First-principles data

When Ge1 Pd1 Pt1 Si1 (space group P2_1/m) is calculated with PBEsol, the a-axis lattice constant is 5.616 Å, the lattice parameter b is 3.609 Å and the lattice constant c is 6.078 Å.
We ran PBE on Mo1 Nb1 W2 (space group C2/m) and found that its a-axis lattice constant is 5.533 Å, its lattice parameter b is 9.085 Å and its lattice constant c is 2.776 Å.
We ran rev-vdW-DF2 on Sb substituting for Se (next to 3 Pt) in HfPtSe4 (space group P-3m1) (25% Sb) and found that its a-axis lattice constant is 3.801 Å, its lattice constant c is 11.54 Å, its average of the 3 shortest interatomic distances from the doping site is 2.657 Å and its volume change per atom is 3.290 %.
When S3 Se1 Sn1 Ti1 (space group P3m1) is calculated with PBE+D3(BJ), the a-axis lattice constant is 3.572 Å and the lattice constant c is 11.46 Å.
When Cd substituting for As in K2As2SnS6 (space group P-3) (1 in 6) is calculated with PBEsol, the a-axis lattice constant is 6.561 Å, the lattice constant c is 7.377 Å, the average of the 3 shortest interatomic distances from the doping site is 2.579 Å and the volume change per atom is -1.158 %.
We ran PBEsol on Ge1 Si1 Sn2 (space group P3m1) and found that its a-axis lattice constant is 4.253 Å and its lattice constant c is 14.12 Å.
When geikielite (magnesium titanate) is calculated with r²SCAN, the a-axis lattice constant is 5.054 Å, the lattice constant c is 13.88 Å, the crystallographic density Dx is 3.900 g/cc, the mean nearest-neighbour distance is 1.900 Å and the separation of the closest pair of atoms is 1.864 Å. In the lab, MgTiO3 (R-3) shows a = 5.054, c = 13.898 Å (ilmenite, ceramic, hexagonal setting, X-ray diffraction) and a density of 3.89 g/cm³.
When 21R-silicon carbide is calculated with PBE, the a-axis lattice constant is 3.094 Å and the lattice constant c is 53.12 Å. Measurements on it find a = 3.08, c = 52.89 Å (21R).
We ran PBE+D3(BJ) on a Si dopant on an Al site (Si(Al)) (site 2 of 2) in Al2 Ga6 Se7 Te1 (space group P3m1) (doped with 16.7% silicon) and found that its a-axis lattice constant is 3.812 Å, its lattice constant c is 31.99 Å, its average of the 4 shortest interatomic distances from the doping site is 2.449 Å and its volume change per atom is -0.281 %.
We ran PBE+D3(BJ) on Zn substituting for Ga (site 4 of 8) in Ga2SeS (space group P3m1) (4.17% Zn) and found that its a-axis lattice constant is 3.707 Å, its lattice constant c is 30.89 Å, its average of the 4 shortest interatomic distances from the doping site is 2.424 Å and its volume change per atom is -0.800 %.
We ran PBE+D3(BJ) on Mo1 Se1 Te1 (space group P-6m2) and found that its a-axis lattice constant is 3.379 Å and its lattice constant c is 13.18 Å.
We ran PBEsol on HfSiSe (hafnium silicon selenide) (space group P4/nmm) ((001) biaxial strain, ε∥ = -1%) and found that its a-axis lattice constant is 3.552 Å and its lattice constant c is 8.315 Å. When unstrained HfSiSe (tetragonal, P4/nmm) is measured, a = 3.63, c = 8.32 Å.
We ran PBE on an Al dopant on a Zn site (Al(Zn)) (next to 2 S and 2 Se) in Hg1 S2 Se2 Zn3 (space group Cm) (doped with 16.7% aluminum) and found that its a-axis lattice constant is 13.40 Å, its lattice parameter b is 4.050 Å, its lattice constant c is 7.145 Å, its average of the 4 shortest interatomic distances from the doping site is 2.364 Å and its volume change per atom is 2.246 %.
We ran PBEsol on an As dopant on a S site (As(S)) (site 1 of 2) in In1 P1 S4 (space group C2) (5% As-doped, under +0.75% (100) epitaxial strain) and found that its a-axis lattice constant is 8.012 Å, its lattice parameter b is 9.021 Å, its lattice constant c is 5.645 Å, its d_avg (doped site to nearest atom) is 2.306 Å and its volume change per atom is 0.272 %.
We ran r²SCAN on a Li dopant on a Zn site (Li(Zn)) in Al1 Ga1 O4 Zn1 (space group Imma) (1-in-4 replacement) and found that its a-axis lattice constant is 5.724 Å, its lattice parameter b is 5.843 Å, its lattice constant c is 8.213 Å, its average of the 4 shortest interatomic distances from the doping site is 1.968 Å and its volume change per atom is -0.561 %.
We ran r²SCAN on Al1 Ga1 In4 Sb6 (space group Pm) and found that its a-axis lattice constant is 7.860 Å, its lattice parameter b is 4.548 Å and its lattice constant c is 11.11 Å.
We ran r²SCAN on Bi substituting for Sn (site 1 of 2) in ZrAg5Sn2 (space group Pmm2) (1 in 8) and found that its a-axis lattice constant is 4.706 Å, its lattice parameter b is 5.896 Å, its lattice constant c is 5.751 Å, its average of the 12 shortest interatomic distances from the doping site is 3.128 Å and its volume change per atom is 1.383 %.
We ran r²SCAN on As substituting for Se in Cu2Se (space group Cmcm) (12.5% As) and found that its a-axis lattice constant is 3.973 Å, its lattice parameter b is 7.479 Å, its lattice constant c is 7.180 Å, its average of the 5 shortest interatomic distances from the doping site is 2.327 Å and its volume change per atom is -0.292 %.
When V substituting for W (site 1 of 3) in W3Mo5N8 (space group Cm) (1 in 6) is calculated with PBE, the a-axis lattice constant is 9.956 Å, the lattice parameter b is 5.725 Å, the lattice constant c is 5.664 Å, the average of the 6 shortest interatomic distances from the doping site is 2.140 Å and the volume change per atom is -0.885 %.
We ran PBEsol on Mn substituting for Ag in Na4Ag4SeSTe2 (space group I4mm) (1 in 8) and found that its a-axis lattice constant is 6.106 Å, its lattice constant c is 14.61 Å, its average of the 10 shortest interatomic distances from the doping site is 2.943 Å and its volume change per atom is 0.667 %.
When C2 Nb1 Ta1 (space group C2/m) is calculated with PBE, the a-axis lattice constant is 5.481 Å, the lattice parameter b is 9.499 Å, the lattice constant c is 5.484 Å, the crystallographic density Dx is 11.02 g/cc, the mean nearest-neighbour distance is 2.231 Å and the cell angle beta (conventional cell) is 109.5 degrees.
When a Fe dopant on a Mn site (Fe(Mn)) in Mn1 N2 O6 (space group Pa-3) (1-in-4 replacement) is calculated with PBEsol, the a-axis lattice constant is 7.611 Å, the average of the 6 shortest interatomic distances from the doping site is 2.091 Å and the volume change per atom is -1.267 %.
When Pt on a lattice site (Pt(Ni)) in hcp nickel (doped with 4.17% platinum) is calculated with PBEsol, the a-axis lattice constant is 2.463 Å, the lattice constant c is 4.047 Å, the average of the 12 shortest interatomic distances from the doping site is 2.511 Å and the volume change per atom is 2.241 %.
When Cl2 In1 Te2 Y1 (space group Pc) is calculated with PBE+D3(BJ), the a-axis lattice constant is 7.368 Å, the lattice parameter b is 7.973 Å, the lattice constant c is 7.686 Å, the crystallographic density Dx is 4.407 g/cc, the mean nearest-neighbour distance is 2.678 Å and the cell angle beta (conventional cell) is 117.8 degrees.
We ran PBEsol on an O dopant on a N site (O(N)) (site 1 of 2) in N3 Ti1 Zr2 (space group Immm) (doped with 6.67% oxygen) and found that its a-axis lattice constant is 3.150 Å, its lattice parameter b is 4.457 Å, its lattice constant c is 9.445 Å, its average of the 6 shortest interatomic distances from the doping site is 2.311 Å and its volume change per atom is 0.201 %.
When O substituting for N (site 4 of 4) in MgZnSi2N4 (space group Pc) (1 in 16) is calculated with PBEsol, the a-axis lattice constant is 5.042 Å, the lattice parameter b is 5.277 Å, the lattice constant c is 8.137 Å, the average of the 2 shortest interatomic distances from the doping site is 1.737 Å and the volume change per atom is 1.330 %.
We ran PBEsol on Au1 Ce1 Sb2 (space group P4/nmm) and found that its a-axis lattice constant is 4.401 Å, its lattice constant c is 9.838 Å, its crystallographic density Dx is 10.12 g/cc, its mean nearest-neighbour distance is 3.004 Å and its separation of the closest pair of atoms is 2.862 Å. Experimentally, Au1 Ce1 Sb2 (P4/nmm) has a = 4.398, c = 10.306 Å (tetragonal, SDW A phase, single crystal, 1.7 K, time-of-flight neutron diffraction).
We ran PBEsol on an isolated sheet of InS (indium monosulfide) and found that its a-axis lattice constant is 3.832 Å and its thickness excluding van der Waals radii is 5.155 Å.
We ran PBEsol on Al substituting for Ga in YSc2Ga2N5 (space group R-3m) (1 in 6) and found that its a-axis lattice constant is 3.173 Å, its lattice constant c is 37.76 Å, its average of the 6 shortest interatomic distances from the doping site is 2.130 Å and its volume change per atom is -0.608 %.
When a Br dopant on a S site (Br(S)) (site 2 of 2) in AlPS4 (aluminum thiophosphate) (space group P222) (1-in-16 replacement) is calculated with PBE+D3(BJ), the a-axis lattice constant is 5.768 Å, the lattice parameter b is 5.660 Å, the lattice constant c is 9.309 Å, the average of the 2 shortest interatomic distances from the doping site is 2.717 Å and the volume change per atom is 3.420 %.
We ran PBE on an O dopant on a Cl site (O(Cl)) (site 3 of 3) in Cl7 Mn2 Rb3 (space group I4/mmm) (doped with 7.14% oxygen) and found that its a-axis lattice constant is 5.148 Å, its lattice constant c is 25.00 Å, its average of the 2 shortest interatomic distances from the doping site is 1.880 Å and its volume change per atom is -4.215 %.
When Co2 Fe3 Ni1 (space group P4/mmm) is calculated with PBE, the a-axis lattice constant is 2.871 Å and the lattice constant c is 8.412 Å.